Simulation summary

compound & symmetry & case & method & calculated E$_{g}$^dir [eV] & expt. \\
\hline
PbCl2-type BaCl$_{2}$ (010) & - & 7.1 Å film & HSE06@PBE & 6.564 & - \\
α-quartz SiO2 & P3221 & (0001) surface, 5.5 Å film & LDA & 3.451 & bulk SiO2 (P42/mnm): optical gap = 8.75 eV (single crystal, 290 K, optical absorption threshold) \\
ordered Mg$_{0.5}$Zn$_{0.5}$O & P4/mmm & - & HSE06@PBE & 4.557 & Mg0.5Zn0.5O (alloy, P63mc): band gap = 4.5 eV (film) \\
K2PtC2 & P-3m1 & - & HSE06@PBE & 1.730 & - \\
Tl$_{2}$O & R$\bar{3}$m & - & optB86b-vdW & 0.489 & - \\
PbSiC$_{2}$ (11$\bar{2}$0) & R3m & 10.2 Å film & rSCAN & 0.535 & - \\
ordered Na$_{0.5}$Li$_{0.5}$O$_{4}$Cl & Amm2 & - & GGA-PBE & 5.670 & - \\
zincblende InSb (110) & F$\bar{4}$3m & 13.8 Å film & r²SCAN & 0.855 & bulk InSb (F-43m): band gap = 0.16 eV \\
Rb2PdC2 & P-3m1 & - & HSE & 2.388 & smallest direct gap = 2.77 eV (powder, diffuse reflectance) \\
WZ AlAs (10$\bar{1}$0) & - & 3.5 Å film & GGA-PBE & 2.389 & bulk AlAs (zincblende, F-43m): smallest direct gap = 3.14 eV (300 K, transmission) \\
Sb2Te3 & Pnma & sheet, 1 layer & HSE06@PBE & 1.207 & - \\
ordered Cs$_{0.5}$Rb$_{0.5}$F & R$\bar{3}$m & - & HSE06@PBE & 7.594 & - \\